{"compound": "CaZn2As2", "space_group": "P-3m1, no. 164", "experiment": "volume 21.03 Å³/atom (diffraction)", "method": "r²SCAN+rVV10", "V/N [Å³ per atom]": 20.5}
{"compound": "Ce4H(NH2)3N4", "space_group": "Pm, no. 6", "system": "no spin", "method": "r²SCAN+rVV10", "V/N [Å³ per atom]": 10.9}
{"compound": "double perovskite Cs2NaScCl6", "space_group": "Fm-3m", "method": "r²SCAN+rVV10", "V/N [Å³ per atom]": 28.2}
{"compound": "BaOsSi", "space_group": "P4/nmm, no. 129", "method": "DFT-PBE", "V/N [Å³ per atom]": 28.9}
{"compound": "CuSe2Br", "space_group": "P21/c", "method": "r²SCAN+rVV10", "V/N [Å³ per atom]": 25.0}
{"compound": "Rb3TaS4", "space_group": "I-43m, no. 217", "method": "r²SCAN+rVV10", "V/N [Å³ per atom]": 31.6}
{"compound": "CdGaAlTe4", "space_group": "I-4, no. 82", "method": "HSE06+D3", "V/N [Å³ per atom]": 30.4}
{"compound": "LiAlS2", "space_group": "P1, no. 1", "method": "DFT-r2SCAN", "V/N [Å³ per atom]": 19.7}
{"compound": "Mn2B", "space_group": "I4/mcm, no. 140", "experiment": "volume 9.29 Å³/atom (diffraction)", "method": "DFT-PBE", "V/N [Å³ per atom]": 8.8}
{"compound": "YNiSi2", "space_group": "Cmcm, no. 63", "method": "DFT-r2SCAN", "V/N [Å³ per atom]": 16.1}
{"compound": "K4ZnP2", "space_group": "R-3m, no. 166", "experiment": "volume 34.53 Å³/atom (diffraction)", "method": "r²SCAN+rVV10", "V/N [Å³ per atom]": 33.4}
{"compound": "Co3As", "space_group": "Pm-3m", "system": "no spin", "method": "DFT-PBE", "V/N [Å³ per atom]": 11.1}